Sc₆CP₂S₃ in No. 12
functional: r2SCAN meta-GGA
carbon electric field gradient (V_zz): -0.48 ×10²¹ V/m²
(V_xx − V_yy)/V_zz at the C site: 0.06
phosphorus electric field gradient (V_zz): -0.22 ×10²¹ V/m²
(V_xx − V_yy)/V_zz at the P site: 0.49

Ba₂UCmO₆ in No. 225
functional: r2SCAN+U
remark: One compound that might be among its lowest competing phases, Ba17U11O42 (from the Materials Project, space group P-1, with 70 atoms in its primitive cell), went uncalculated, so the energy above the hull may be too low
E_above_hull: 0.0 meV per atom

Pd₁₃Ni₃ in No. 38
functional: r2SCAN meta-GGA
PDOS(E_F) of nickel 3d orbitals per eV per atom of Ni: 0.60
PDOS(E_F) of palladium 4d orbitals per eV per atom of Pd: 0.82

In₄PdNiSr₂ in No. 38
functional: r2SCAN meta-GGA
enthalpy of formation: -0.6 eV atom⁻¹

Ga₃Rh₄Mg₂ in No. 12
functional: r2SCAN meta-GGA
avg. Im ε_inter for λ from 800 to 2500 nm: 23

Mg11Cu4Zn9 in Cmmm
functional: r2SCAN meta-GGA
enthalpy of formation: -0.1 eV atom⁻¹

InZn₂ in No. 227
functional: r2SCAN meta-GGA
zinc electric field gradient (V_zz): -2.86 ×10²¹ V/m²
(V_xx − V_yy)/V_zz at the Zn site: 0.00
magnitude of C_Q(Zn): 8.44 MHz
highest pure quadrupole resonance frequency of zinc: 2.53 MHz
indium electric field gradient (V_zz): 0.00 ×10²¹ V/m²

CaSnS₃O₁₂ in No. 161
functional: r2SCAN meta-GGA
⟨V_Bader⟩(Ca): 12.6 Å3
⟨V_Bader⟩(Sn): 9.6 Å3
⟨V_Bader⟩(S): 3.5 Å3
⟨V_Bader⟩(O): 16.5 Å3

La₂Pb₄O₇ in No. 2
functional: r2SCAN+rVV10
conduction-band effective mass: 0.88 mₑ

ScTiGa6 in P4/mmm
functional: r2SCAN meta-GGA
gallium 4p occupation number per atom: 2.1
occupied Ga 4p band centre relative to E_F: -4.34 eV

RaEuAgS3 in C2/m
functional: r2SCAN+rVV10
calculated band gap: 0.0 eV

Pt₂FeZr₅ in No. 55
functional: r2SCAN meta-GGA
CIELAB lightness L*: 78
redness (a*): 0.00
b* coordinate in CIELAB colour space: 2
chroma C*: 2